We ran PBEsol on Cu5O4Tl3 (Cm) and found that its density is 8.199 g/cm³, its mean distance to the nearest neighbour is 1.965 Å, its lattice constant a is 6.275 Å, its lattice constant b is 6.691 Å, its lattice constant c is 9.800 Å and its β of the conventional cell is 101.7 °.
We ran GLLB-SC on BGaN2 (P-62m) and found that its computed smallest direct gap is 4.948 eV.
We ran PBEsol on Fe4Ni3 (Immm) and found that its net magnetic moment is 1.7 μB per atom.
When AlO3Y (Imma) (-2.25% strain along the [100] axis, no transverse cell relaxation) is calculated with GLLB-SC, the mean electron effective mass is 0.81 electron masses.
When a two-dimensional crystal of ordered Sn0.5Ge0.5SSe (uniaxial ε = -2% along the shortest lattice translation) is calculated with MS2, the ionization potential is 5.9 eV.
We ran PBEsol on GeO3Si (Pm-3m) and found that its volume is 9 Å³ per atom.
When Sc2In2GaN5 (R3m) (+1.5% biaxial strain in the (0001) plane) is calculated with TPSS, the mean electron effective mass is 0.20 electron masses.
When HfRhGe (P-62m) (+1% biaxial strain in the (0001) plane) is calculated with r2SCAN, the density of states within about 0.2 eV of the Fermi level is 0.629 states/eV per atom and the mean in-plane stress, positive in tension is 2.035 GPa.
When Ga5AlN6 (R3) (-0.8% biaxial strain in the (0001) plane) is calculated with PBEsol, the volume is 11 Å³ per atom.
When ordered PtGe0.125Si0.875 (Pm) is calculated with PET-OMat-S (machine-learned potential) (remark: without LO-TO splitting), the highest zone-center phonon frequency is 403 cm⁻¹.
When HfTiVN3 (P-3m1) (P-3m1 order with 0% unlike pairs) is calculated with r²SCAN+rVV10, the density of states within about 0.4 eV of the Fermi level is 0.489 states/eV per atom.
When ordered Zn0.5Cd0.5Bi2O6 (Pm) ((100) in-plane biaxial strain of +1.6%, no out-of-plane cell relaxation) is calculated with PBE, the mean in-plane stress, positive in tension is 2.848 GPa.
We ran PBEsol on Hf2O6Zr (C222) and found that its bulk modulus is 72 GPa.
When CdPbS2 (P4/mmm) (P = 2 GPa) is calculated with PBE, the lowest optical phonon at the zone centre (negative if imaginary) is 33.99 cm⁻¹.
When wurtzite AlSb (P63mc) is calculated with GW (G0W0@PBEsol), the computed band gap is 1.6 eV. In experiments on AlSb (F-43m), the band gap is 1.6 eV.
When hcp Cd (P6_3/mmc) (biaxially strained by -2% in the (0001) plane) is calculated with PBE, the lowest optical phonon at the zone centre (negative if imaginary) is 30.52 cm⁻¹.
When Ge3Si3N8 (C2) (-4.5% uniaxial strain along [001]) is calculated with HSE06@PBE, the computed smallest direct gap is 4.379 eV.
We ran LAK on AlFe2W (I4/mmm) and found that its density of states within about 0.4 eV of the Fermi level is 0.495 states/eV per atom and its largest spin moment on one atom is 2.668 μB.
We ran LDA on ordered W0.5Mo0.5SSe (P3m1) and found that its mean electron effective mass is 0.50 electron masses.
We ran MACE-MPA-0+D3(BJ) (machine-learned potential) on GaIn2LaO6 (R3) and found that its shear modulus (Hill average) is 54.26 GPa, its Young's modulus (Hill average) is 143.7 GPa, its elastic constant C11 is 250.5 GPa, its elastic constant C12 is 132.9 GPa, its elastic constant C13 is 82.40 GPa and its elastic constant C33 is 171.8 GPa.
We ran PBEsol on NiPd (C2/m) and found that its volume is 13 Å³ per atom.
When Lu3NbO7 (Cmmm) is calculated with MACE-MPA-0+D3(BJ) (machine-learned potential), the bulk modulus is 173 GPa.
When Ag3Li (P6_3/mmc) is calculated with PBEsol, the lattice constant a is 5.633 Å, the lattice constant c is 4.673 Å, the density is 8.550 g/cm³, the mean distance to the nearest neighbour is 2.803 Å, the shortest distance from Li to its first shell of neighbours is 2.816 Å and the longest distance from Li to its first shell of neighbours is 2.841 Å.
When Ba2O3 (I4_1md) is calculated with MACE-MPA-0 (machine-learned potential), the shear modulus (Hill average) is 16.77 GPa, the Young's modulus (Hill average) is 45.84 GPa, the elastic constant C11 is 90.36 GPa, the elastic constant C12 is 22.82 GPa, the elastic constant C13 is 51.26 GPa and the elastic constant C33 is 95.05 GPa.
When LiAuCl2 (Amm2) is calculated with SevenNet-l3i5 (machine-learned potential) (remark: doubtful: it relaxed to a cell whose proportions differ from the given one's by over 8%; without LO-TO splitting), the highest zone-center phonon frequency is 269 cm⁻¹.
When ZrSnSe4 (P2/m) (+3% biaxial strain in the (100) plane, other dimensions held) is calculated with LDA, the energy relative to the unstrained cell is 16.64 meV/atom and the mean in-plane stress, positive in tension is 3.437 GPa.
When Al3N7Sc2Y2 (R-3m) ((0001) in-plane biaxial strain of +3.6%, no out-of-plane cell relaxation) is calculated with PBE, the energy relative to the unstrained cell is 39.96 meV/atom and the mean in-plane stress, positive in tension is 15.02 GPa.
We ran PBEsol on cubic perovskite BaO3Zr and found that its Poisson's ratio (Hill average) is 0.250, its longitudinal speed of sound in a polycrystal is 6.836 km/s, its transverse speed of sound in a polycrystal is 3.949 km/s and its elastic Debye temperature is 533.9 K. Experimentally, BaO3Zr (Pm-3m) has a Poisson's ratio of 0.31 and a Debye temperature of 544 K (from elastic constants, ultrasonic pulse echo).
When H6PtRb2 (Fm-3m) is calculated with HSE06@PBE, the computed smallest direct gap is 5.014 eV.
We ran r2SCAN on CdCeCuO4 (I4mm) (+1.5% strain along the [110] axis, no transverse cell relaxation) and found that its mean distance to the nearest neighbour is 2.131 Å, its shortest distance from Cu to its first shell of neighbours is 1.956 Å and its longest distance from Cu to its first shell of neighbours is 1.956 Å.
When hcp Fe is calculated with MEAM (force field), the volume is 12 Å³ per atom. In the lab, Fe (Im-3m) shows a volume of 11.70 Å³/atom (8 K, diffraction).
When Ca2O6SnTi (P4/mmm) is calculated with WC (remark: doubtful: it includes the strain energy of another functional's geometry), the formation energy is -2.7 eV per atom.